## S1 Se1 Sn1 in Cm, two-dimensional (2D) nanosheet, 2L
HSE06 results
remark: doubtful
electron affinity: 5.14 eV

## (11-20)-oriented As1 Cd1 P1 Sn1 surface in R3m, 6.4 Å thick layer
PBE results
remark: doubtful: it includes the strain energy of another functional's geometry
surface energy: 0.41 J/m2

## Fe1 Ni1 in C2/m
PBEsol results
net magnetic moment: 1.57 μB/atom
experiment: Fe0.5Ni0.5 (alloy, Fm-3m): saturation moment per atom 1.69 μB (experimental value quoted from Swartzendruber et al.)

## Ac3 La1, slab model of the (111) surface, approximately 9 Å thick, with Y on the outermost Ac sites
PBEsol results
work function: 3.25 eV

## ordered ZrSe1.5S1.5 in Pm, two-dimensional (2D) nanosheet, 2L
PBE+D3(BJ) results
cleavage energy: 0.42 J/m2

## FeVO4 in Cmcm
SCAN results
remark: not the ground state
largest spin moment on one atom: 4.138 μB
experiment: FeVO4 (P-1): ordered moment 4.51 μB (for Fe, the largest of three sites, along the ellipse's major axis, at 2 K, by neutron diffraction)

## (0001)-oriented A-gadolinium(III) oxide surface, 6.0 Å thick layer
PET-OMat-S (machine-learned potential) results
surface energy: 0.70 J/m2

## Co4 Mo1 Nb1 in F-43m
PBEsol results
remark: doubtful: differences from other cells or methods may come from unequal k-meshes, smearings or other settings
net magnetic moment: 0.31 μB/atom

## Al2 Ti1, slab model of the (001) surface, approximately 12 Å thick, with Si on the outermost Al sites
PBEsol results
mean distance to the nearest neighbour: 2.719 Å
height between the outermost atoms: 10.01 Å
distance from a replaced site to the nearest atom of the rest of the film: 2.785 Å

## N4 Si2 Sn1 in P21/m, Sb on the Si site (Sb_Si) (site 2 of 2), substitution level 1/8
PBEsol+D3(BJ) results
remark: doubtful: it includes the strain energy of another functional's geometry
substitution energy: 6.20 eV

## (0 0 1)-oriented ordered Sc0.5In0.5N surface in I41/amd, 9.1 Å thick layer
PBEsol results
ionization energy: 3.86 eV

## Lu8 Te1 in P-62m, W on the Lu site (W_Lu) (13-fold site), substitution level 1/24
PBE results
density of states within about 0.4 eV of the Fermi level: 1.008 states/eV per atom

## 1T-hafnium disulphide, two-dimensional (2D) nanosheet, layer count 1
r²SCAN+D3(BJ) results
electron affinity: 5.04 eV

## Ni2GaSb in Pmn21
PET-OMat-S (machine-learned potential) results
remark: without LO-TO splitting
highest zone-center phonon frequency: 234 cm-1

## Cd1 I4 Pb1 in R-3m, neutral vacant Cd site (Va_Cd), 24-atom supercell, referenced to the pure elements
PBE+D3 results
formation energy: 3.30 eV

## GeO in P4/nmm, sheet, 2 layers
r²SCAN+rVV10 results
cleavage energy: 0.65 J/m2

## (1 1 0)-oriented C2 Ta1 V1 surface in P4/mmm, 4.4 Å thick layer
PBEsol results
work function: 3.70 eV

## Ni1 P3 Si2, slab model of the (010) surface, ~11 Å thick, indexed on the ordered crystal's axes
r²SCAN results
work function: 5.72 eV

## (1 1 0)-oriented Al1 Mn1 Ni1 Si1 surface in F-43m, 4.0 Å thick layer
PBE results
largest spin moment on one atom: 3.023 μB

## C1 Cr1 N3 Ti7 in C2
PBEsol results
mean distance from Ti to its 3 nearest neighbours: 2.054 Å
mean distance from Cr to its 3 nearest neighbours: 1.961 Å

## (11-20)-oriented C1 Cs2 Ge1 S1 surface in P-6m2, 5.3 Å thick layer
PBEsol results
surface energy: -0.36 J/m2

## InBP2 in R3m, under -1% of biaxial strain in the (0001) plane (on the ordered crystal's own axes)
PBE results
density of states within about 0.4 eV of the Fermi level: 0.108 states/eV per atom

## ordered Sr1.5Ca1.5Hg2 in Amm2, Al on the Hg site (Al_Hg) (site 3 of 3), doped with 25% aluminum
WC results
density of states within about 0.4 eV of the Fermi level: 0.915 states/eV per atom

## (1 1 0)-oriented Au1 Co1 surface in P4/mmm, 9.8 Å thick layer
PBE results
net magnetic moment: 0.92 μB/atom

## Al2 C2 Mn1 Sc5 in I4/mmm
r²SCAN results
density: 3.411 g/cm³
mean distance to the nearest neighbour: 2.363 Å
lattice constant a: 6.380 Å
lattice constant c: 8.558 Å
mean distance from Mn to its 2 nearest neighbours: 2.054 Å
mean distance from Sc to its 2 nearest neighbours: 2.251 Å

## Cd2 O1 S1 in P-4m2
PBE+D3(BJ) results
remark: doubtful: the cell and its end members may not have kept one structure
energy of mixing from CdO and CdS in the F-43m structure: 51.07 meV/atom

## C1 Hf1 W1 in P3m1
PBEsol results
elastic constant C13: 144.6 GPa
elastic constant C33: 474.8 GPa
elastic constant C44: 105.4 GPa
Poisson's ratio (Hill average): 0.300
longitudinal speed of sound in a polycrystal: 5.199 km/s
transverse speed of sound in a polycrystal: 2.778 km/s

## ordered Ge1.5Si1.5N4 in Pm, Sb on the Ge site (Sb_Ge) (site 2 of 3), substitution level 1/6
PET-OMat-S (machine-learned potential) results
substitution energy: 3.71 eV

## ordered Sn0.5Ge0.5Se2 in C2/m
r²SCAN+rVV10 results
remark: doubtful: it includes the strain energy of another functional's geometry
formation energy: -0.29 eV/atom

## (11-20)-oriented As1 Ga2 N1 surface in R3m, 3.6 Å thick layer
PBEsol results
electron affinity: 3.45 eV

## Na2Te in Fm-3m, (111) surface, 8.4 Å film
rSCAN results
remark: doubtful: it includes the strain energy of another functional's geometry
surface energy: 0.21 J/m2

## hcp In in P63/mmc, Al substituting for In, 1 in 36
PBE results
lattice constant a: 3.381 Å
lattice constant c: 5.527 Å
mean distance from the doped site to its 12 nearest neighbours: 3.312 Å
change in volume per atom: -1.015 %